DFT results

Q: What does LAK give for C2 Ge1 Pb5 (Pmm2)?
A: The ΔH_f is 0.88 eV/atom.

Q: What does HSE06 give for Cd1 Pb4 S1 Te4 (R-3m) (uniaxial strain ε = +3% along [1-100])?
A: The a-axis length is 4.559 Å, the c-axis lattice parameter is 54.15 Å, the theoretical density is 7.740 g/cm³, the mean nearest-neighbour distance is 3.078 Å, the shortest S–neighbor distance in the first coordination shell is 2.994 Å and the distance from sulfur to the furthest atom in its first coordination sphere is 3.146 Å.

Task: estimate the rSCAN result for Co1 Sn1 Ta1 (F-43m) (at the lattice parameters of VCoSn).
Answer: maximum local spin moment 0.000 μ_B

Q: What does GGA-PBEsol give for Ti4Co3Cu (Pmmm)?
A: The magnetization M is 0.10 μB/atom.

Q: What does MS-B86bl give for Mg1 O3 Zn2 (I4/mmm) (+0.8% isotropic strain within the (001) plane)?
A: The atomic volume is 10.0 Å³/atom.

Task: estimate the rVV10 result for F1 I1 O2 (Cc) (under biaxial strain of +3% in the (010) plane, other dimensions fixed).
Answer: strain energy 4.568 meV atom⁻¹ and average in-plane normal stress (+ tensile, − compressive) 1.368 GPa

Q: What does GGA-PBEsol give for Ca1 F1 I1 (P4/nmm)?
A: The C33 is 14.63 GPa, the C44 is 7.87 GPa, the Poisson's ratio ν_H in the Hill approximation is 0.208, the longitudinal sound velocity v_l (polycrystalline) is 2.974 km/s, the polycrystalline shear wave velocity is 1.807 km/s and the Debye temperature Θ_D from the average sound velocity is 206.7 K.

Task: estimate the HSE06 result for ordered Si3Sn0.5Ge1.5C (Fmm2).
Answer: harmonic mean of the directional hole effective masses 0.393 m_0, G_H 60.96 GPa, polycrystalline Young's modulus (Hill) 151.9 GPa, highest zone-center phonon frequency of the computed cell 720.1 1/cm, energy of mixing ΔE_mix (reference states: Si2CGe and Si2SnGe, both in space group Fmm2) 3.736 meV atom⁻¹ and Poisson's ratio ν_H in the Hill approximation 0.246

Q: What does GAM give for PtNi (R-3m)?
A: The atomic volume is 13.8 Å³/atom.

Q: What does r²SCAN give for F6 Ge1 Mn1 (P-1)?
A: The G_H is 25.97 GPa, the polycrystalline Young's modulus (Hill) is 57.27 GPa, the highest zone-center phonon frequency of the computed cell is 638.7 1/cm, the maximum local spin moment is 4.449 μ_B, the Poisson's ratio ν_H in the Hill approximation is 0.103 and the longitudinal sound velocity v_l (polycrystalline) is 3.859 km/s.

Task: estimate the BLYP result for In1 Pt2 Zn1 (Pmm2) (at the lattice parameters of MgPt2In).
Answer: density of states within about 0.2 eV of the Fermi energy 0.317 states/eV per atom and average Fermi velocity 9.772 10⁵ m/s

Q: What does HSE06 give for Cd4S3Te (Cm)?
A: The theoretical smallest direct gap is 1.286 eV.

Q: What does HSE06 give for Hf3 O8 Si1 (I-42m) (at the lattice parameters of Hf3GeO8)?
A: The mean nearest-neighbour distance is 1.890 Å and the average distance from the Si site to its 4 nearest neighbors is 1.667 Å.

Task: estimate the rVV10 result for Hf2Se3Te (P3m1).
Answer: atomic volume 27.1 Å³/atom

Task: estimate the HSE06 result for Cu3 Ga2 Zn1 (P4/mmm).
Answer: atomic volume 13.5 Å³/atom

Q: What does r2SCAN+SOC give for Cu3 Sn1 (P6_3/mmc) (+1% isotropic strain within the (0001) plane)?
A: The atomic volume is 14.2 Å³/atom.
As measured, unstrained Cu3 Sn1 (Cmcm) has a volume of 14.28 Å³/atom (293 K, diffraction).